GeSc2Se2Te2 [#44], point defect In_Ge, 1 in 5 / DFT (PBEsol) / lattice constant a 5.627 Å / lattice constant b 5.696 Å / lattice constant c 11.20 Å / mean distance from the doped site to its 6 nearest neighbours 2.906 Å / change in volume per atom 1.096 %
VNbO5 [#9] / DFT (PBE) / lattice constant a 12.44 Å / lattice constant b 4.841 Å / lattice constant c 5.589 Å
Al2In2N3P [#25], point defect Pb_Al (next to 2 N), 1 in 8 / DFT (PBEsol) / lattice constant a 3.503 Å / lattice constant b 3.497 Å / lattice constant c 9.983 Å / mean distance from the doped site to its 2 nearest neighbours 2.512 Å / change in volume per atom 2.963 %
BiCs2SbO4 [#5] / DFT (PBE) / lattice constant a 8.377 Å / lattice constant b 9.956 Å / lattice constant c 5.891 Å / β of the conventional cell 123.2 °
gamma-AgMgSb, point defect Si_Sb, 1 in 8 / r2SCAN meta-GGA / lattice constant a 6.449 Å / mean distance from the doped site to its 4 nearest neighbours 2.645 Å / change in volume per atom -2.618 %
AlInN2 [#31] / r2SCAN meta-GGA / lattice constant a 3.295 Å / lattice constant b 5.861 Å / lattice constant c 5.281 Å
SnSi3Ge4 [Cm], C substituting for Ge (site 3 of 4), 25% C / DFT (PBE) / lattice constant a 14.41 Å / lattice constant b 3.776 Å / lattice constant c 6.725 Å / mean distance from the doped site to its 4 nearest neighbours 2.127 Å / change in volume per atom -14.84 %
tetragonal BaTiO3 [P4mm] / DFT (PBE) / lattice constant a 3.996 Å / lattice constant c 4.227 Å / density 5.736 g/cm³ / mean distance to the nearest neighbour 2.093 Å / mean distance from Ba to its 4 nearest neighbours 2.820 Å; vs measured: a = 3.99 Å, density = 6 g/cm³ (300 K)
alpha-TeI / PBE+D3(BJ) / lattice constant a 7.983 Å / lattice constant b 8.164 Å / lattice constant c 9.814 Å / density 5.630 g/cm³ / mean distance to the nearest neighbour 2.897 Å / mean spacing of the layers 7.495 Å; vs measured: a = 8.201, b = 9.952, c = 7.995 Å (diffraction, on the paper's own axes), density = 5.41 g/cm³ (α, single crystal, observed density, direct density measurement)
Cu [Fm-3m], Co substituting for Cu, 1 in 27 / DFT (PBEsol) / lattice constant a 3.567 Å / mean distance from the doped site to its 12 nearest neighbours 2.510 Å / change in volume per atom -0.325 %
B-type Sc2O3 / DFT (PBE) / lattice constant a 13.37 Å / lattice constant b 3.209 Å / lattice constant c 8.040 Å
TiZrS3Se [#156], point defect Sb_Zr, 1 in 4 / r2SCAN+D3(BJ) / lattice constant a 3.598 Å / lattice constant c 11.71 Å / mean distance from the doped site to its 6 nearest neighbours 2.564 Å / change in volume per atom 1.128 %
Sn2Si3Ge5 [#119], point defect Sb_Si (site 2 of 2), 1 in 9 / DFT (PBEsol) / lattice constant a 4.118 Å / lattice constant c 29.03 Å / mean distance from the doped site to its 4 nearest neighbours 2.670 Å / change in volume per atom 2.419 %
Ga2InN3 [#156] / DFT-LDA / lattice constant a 3.260 Å / lattice constant c 16.09 Å
NbAgLi2S4 [#111], point defect Br_S, 6.25% Br / DFT (PBEsol) / lattice constant a 6.102 Å / lattice constant c 5.776 Å / mean distance from the doped site to its 4 nearest neighbours 2.782 Å / change in volume per atom 1.083 %
Cr2ZnS4 [#141], point defect As_S, 1 in 16 / DFT (PBE) / lattice constant a 7.116 Å / lattice constant c 10.02 Å / mean distance from the doped site to its 4 nearest neighbours 2.456 Å / change in volume per atom 0.400 %
D022 NbAl3 [I4/mmm], Zr substituting for Nb, 1 in 9 / DFT-LDA / lattice constant a 3.808 Å / lattice constant c 8.565 Å / mean distance from the doped site to its 12 nearest neighbours 2.827 Å / change in volume per atom 1.092 %
orthorhombic SiS2, point defect As_S, 1 in 24 / PBE+D3(BJ) / lattice constant a 5.298 Å / lattice constant b 9.715 Å / lattice constant c 5.536 Å / mean distance from the doped site to its 2 nearest neighbours 2.355 Å / change in volume per atom 0.188 %
rhombohedral Al4C3 [R-3m], Ge substituting for Al (site 1 of 2), 1 in 16 / DFT (PBEsol) / lattice constant a 3.341 Å / lattice constant c 24.95 Å / mean distance from the doped site to its 4 nearest neighbours 1.997 Å / change in volume per atom 0.036 %
Cu3Ti-type SnCu3, point defect Ag_Cu (site 1 of 2), 4.17% Ag / DFT (PBEsol) / lattice constant a 4.295 Å / lattice constant b 5.488 Å / lattice constant c 4.769 Å / mean distance from the doped site to its 12 nearest neighbours 2.764 Å / change in volume per atom 1.432 %
GaInTe2 [#166], point defect Sn_Ga, 1 in 7 / r2SCAN meta-GGA / lattice constant a 4.332 Å / lattice constant c 20.94 Å / mean distance from the doped site to its 6 nearest neighbours 3.093 Å / change in volume per atom 2.000 %
ZnHg2Te3 [#44] / DFT (PBE) / lattice constant a 4.587 Å / lattice constant b 13.75 Å / lattice constant c 6.502 Å / density 6.878 g/cm³ / mean distance to the nearest neighbour 2.747 Å / mean distance from Te to its 4 nearest neighbours 2.813 Å
PtZr3S8 [#166] / DFT (PBE) / lattice constant a 7.412 Å / lattice constant c 17.24 Å
Ni2YB2C [#139] / DFT (PBEsol) / lattice constant a 3.502 Å / lattice constant c 10.32 Å / density 6.292 g/cm³ / mean distance to the nearest neighbour 1.847 Å / shortest distance between two atoms 1.493 Å; vs measured: a = 3.533 Å (diffraction)
Ga3InAs4 [#160], point defect Fe_Ga (site 2 of 3), 1 in 12 / DFT (PBE) / lattice constant a 4.130 Å / mean distance from the doped site to its 4 nearest neighbours 2.426 Å / change in volume per atom -0.700 %
PbZr3Hf2 [#187], point defect Ti_Zr (next to 6 Hf and 6 Zr), 8.33% Ti / DFT (PBEsol) / lattice constant a 3.224 Å / lattice constant c 14.97 Å / mean distance from the doped site to its 12 nearest neighbours 3.145 Å / change in volume per atom -0.945 %
Li3AgBe4P4 [I4mm] / DFT (PBE) / lattice constant a 5.136 Å / lattice constant c 12.30 Å
Li6GeMoO8 [#3] / DFT (PBE) / lattice constant a 4.976 Å / lattice constant b 6.078 Å / lattice constant c 5.078 Å
PtCuAl4 [I422] / DFT (PBE) / lattice constant a 6.135 Å / lattice constant c 5.020 Å
MoW2Si6 [#69] / r2SCAN meta-GGA / lattice constant a 4.541 Å / lattice constant b 7.809 Å / lattice constant c 13.62 Å / density 8.694 g/cm³ / mean distance to the nearest neighbour 2.587 Å / shortest distance between two atoms 2.574 Å
Zn4CdMgO6 [#156], point defect S_O (site 3 of 6), 1 in 18 / DFT-LDA / lattice constant a 3.276 Å / lattice constant c 16.07 Å / mean distance from the doped site to its 4 nearest neighbours 2.269 Å / change in volume per atom 3.125 %
VAlO4 [#119] / DFT (PBE) / lattice constant a 3.710 Å / lattice constant c 9.175 Å / density 3.733 g/cm³ / mean distance to the nearest neighbour 1.888 Å / shortest distance between two atoms 1.884 Å